Simulation summary

PBE predicts that the neodymium nickel boride Nd₄Ni₁₃B₄ in No. 65 has a unit cell dimension a of 12.15 Å, a b-axis lattice constant of 12.23 Å and a c-axis lattice parameter of 3.951 Å.
PBEsol gives NaInSe2 in R-3m a unit cell dimension a of 3.971 Å, a c-axis lattice parameter of 20.90 Å, a density of 5.163 g/cc and a nearest-neighbor distance averaged over all atoms of 2.822 Å. When NaInSe2 (R-3m) is measured, a = 3.972, c = 20.89 Å (powder, X-ray diffraction).
PBE predicts that GaBP2 in R3m has a unit cell dimension a of 3.545 Å, a c-axis lattice parameter of 17.73 Å, a density of 3.677 g/cc and a nearest-neighbor distance averaged over all atoms of 2.084 Å.
r2SCAN predicts that the barium zirconium titanium oxide Ba₃ZrTi₂O₉ in No. 25 has a unit cell dimension a of 4.077 Å, a b-axis lattice constant of 12.10 Å, a c-axis lattice parameter of 4.159 Å, a density of 6.012 g/cc, a nearest-neighbor distance averaged over all atoms of 2.124 Å and a shortest Ba–neighbor distance in the first coordination shell of 2.802 Å.
PBE+D3(BJ) predicts that the niobium tungsten molybdenum sulfide NbW₂MoS₈ in No. 156 (+1.6% biaxial strain in the (0001) plane) has a unit cell dimension a of 3.238 Å, a c-axis lattice parameter of 23.93 Å, a density of 6.214 g/cc, a nearest-neighbor distance averaged over all atoms of 2.430 Å, a shortest S–neighbor distance in the first coordination shell of 2.419 Å and a first-shell S bond distance (max.) of 2.451 Å.
PBE predicts that AuAgGa2 in Fm-3m has a unit cell dimension a of 6.619 Å, a density of 10.18 g/cc and a nearest-neighbor distance averaged over all atoms of 2.866 Å.
PBEsol predicts that FePtNi in P3m1 (-2% biaxial strain in the (0001) plane) has a unit cell dimension a of 2.588 Å, a c-axis lattice parameter of 6.333 Å, a density of 14.00 g/cc, a nearest-neighbor distance averaged over all atoms of 2.497 Å, a shortest Ni–neighbor distance in the first coordination shell of 2.451 Å and a first-shell Ni bond distance (max.) of 2.664 Å.
PBEsol gives ordered In₀.₅Ga₁.₅O₃ in No. 146 (-0.8% biaxial strain in the (0001) plane) a unit cell dimension a of 5.094 Å, a c-axis lattice parameter of 13.79 Å, a density of 6.750 g/cc, a nearest-neighbor distance averaged over all atoms of 1.948 Å, a shortest O–neighbor distance in the first coordination shell of 1.922 Å and a first-shell O bond distance (max.) of 2.259 Å.
PBEsol predicts that wurtzite cadmium telluride (+1% uniaxial strain along [1-100]) has a unit cell dimension a of 4.598 Å, a c-axis lattice parameter of 7.478 Å, a density of 5.865 g/cc, a nearest-neighbor distance averaged over all atoms of 2.803 Å, a shortest Cd–neighbor distance in the first coordination shell of 2.803 Å and a first-shell Cd bond distance (max.) of 2.808 Å. As measured, unstrained CdTe (P63mc) has a = 4.57, c = 7.47 Å. As measured, unstrained CdTe (wurtzite, P63mc) has a density of 5.9 g/cm³ (300 K).
PBEsol predicts that Sc2InN3 in C2/m has a unit cell dimension a of 5.569 Å, a b-axis lattice constant of 9.641 Å, a c-axis lattice parameter of 5.537 Å, a density of 5.854 g/cc, a nearest-neighbor distance averaged over all atoms of 2.235 Å and a lattice angle β of the conventional cell of 109.7 °.
PBE gives AgTe in Pnma a unit cell dimension a of 20.10 Å, a b-axis lattice constant of 8.996 Å, a c-axis lattice parameter of 4.840 Å, a density of 7.149 g/cc and a nearest-neighbor distance averaged over all atoms of 2.813 Å. Experimentally, it has a = 20.1, b = 8.882, c = 4.614 Å (diffraction, on the paper's own axes) and a density of 7.51 g/cm³ (empressite, 298 K).
PBEsol gives the titanium niobium oxide TiNbO₄ in No. 119 (at 7.5 GPa) a unit cell dimension a of 3.909 Å, a c-axis lattice parameter of 8.835 Å, a density of 5.036 g/cc, a nearest-neighbor distance averaged over all atoms of 1.965 Å, a shortest O–neighbor distance in the first coordination shell of 1.964 Å and a first-shell O bond distance (max.) of 2.015 Å.
PBE predicts that the nickel vanadium sulfide NiV₂S₄ in No. 12 has a unit cell dimension a of 12.20 Å, a b-axis lattice constant of 3.228 Å, a c-axis lattice parameter of 5.853 Å, a density of 4.627 g/cc, a nearest-neighbor distance averaged over all atoms of 2.331 Å and a lattice angle β of the conventional cell of 115.9 °.
r2SCAN predicts that Sc₂PI in No. 69 (at 3 GPa) has a unit cell dimension a of 7.347 Å, a b-axis lattice constant of 8.205 Å, a c-axis lattice parameter of 11.55 Å, a density of 4.727 g/cc, a nearest-neighbor distance averaged over all atoms of 2.752 Å and an average nearest-neighbor distance at the 4-coordinate I site of 2.817 Å.
PBE predicts that the niobium nickel carbide Nb₃Ni₄C₇ in No. 63 has a unit cell dimension a of 3.915 Å, a b-axis lattice constant of 16.95 Å and a c-axis lattice parameter of 8.081 Å.
PBEsol predicts that the tantalum tungsten carbide TaWC₂ in No. 166 has a unit cell dimension a of 3.110 Å, a c-axis lattice parameter of 15.19 Å, a density of 15.22 g/cc and a nearest-neighbor distance averaged over all atoms of 2.192 Å.